Calculated properties

* Mn2O(BO3) [P21/c]: r²SCAN+U V/N 10.3 Å³/atom
* quaternary Heusler MnCoRhSn [F$\bar{4}$3m]: DFT-r2SCAN V/N 14.4 Å³/atom
* AgSb$_{2}$Te$_{4}$ [R$\bar{3}$m]: r²SCAN+rVV10 V/N 29.9 Å³/atom
* LiFeAlH6 [P63]: DFT-PBEsol V/N 7.2 Å³/atom
* Na2Ca(SO4)2 [C2/c]: DFT-r2SCAN V/N 12.6 Å³/atom; vs measured: volume = 12.88 Å³/atom (diffraction)
* Sc3CrC4 [Immm]: DFT-r2SCAN V/N 11.5 Å³/atom
* Mg$_{4}$Mo$_{2}$O$_{9}$ [C2/c]: r²SCAN+U V/N 10.6 Å³/atom
* Cu15Be [Im-3m]: DFT-r2SCAN V/N 11.3 Å³/atom
* NiIrSi [Pnma]: DFT-PBEsol V/N 12.1 Å³/atom
* Zr6Co16Si7 [Fm-3m]: DFT-r2SCAN V/N 12.7 Å³/atom
* LaPS [Pnma]: DFT-HSE06 V/N 23.0 Å³/atom
* NaGaSi$_{2}$O$_{6}$ [C2/c]: DFT-r2SCAN V/N 10.4 Å³/atom; vs measured: volume = 10.40 Å³/atom (110 K, diffraction)
* CaGeN$_{2}$ [I$\bar{4}$2d]: r²SCANh V/N 13.1 Å³/atom
* MgBe2N2 [P-3m1]: DFT-r2SCAN V/N 7.6 Å³/atom; vs measured: volume = 7.70 Å³/atom (diffraction)
* rhombohedral Bi$_{2}$Te$_{3}$: vdW-DF-cx V/N 33.9 Å³/atom; vs measured: volume = 33.87 Å³/atom (diffraction)
* Mn$_{3}$CoGe [P2$_{1}$3]: DFT-r2SCAN V/N 13.4 Å³/atom
* Mg$_{2}$ZrO$_{4}$ [P4$_{3}$22]: DFT-r2SCAN V/N 11.8 Å³/atom
* Sr4Fe3O10 [I4/mmm]: r²SCAN+U V/N 12.1 Å³/atom
* ScInS$_{3}$ [Cmc2$_{1}$]: r²SCANh V/N 24.0 Å³/atom
* CaAs$_{2}$P [P$\bar{1}$]: r²SCAN+rVV10 V/N 22.0 Å³/atom
* cubic ZnSe: DFT-r2SCAN V/N 22.7 Å³/atom; vs measured: volume = 22.76 Å³/atom (diffraction)
* CaFe$_{5}$As$_{3}$ [P2$_{1}$/m]: r²SCAN+rVV10 V/N 14.9 Å³/atom; vs measured: volume = 14.78 Å³/atom (293 K, diffraction)
* InAlO$_{3}$ [P6$_{3}$/mmc]: DFT-HSE06 V/N 10.8 Å³/atom
* TiPtSi [Pnma]: DFT-r2SCAN V/N 14.8 Å³/atom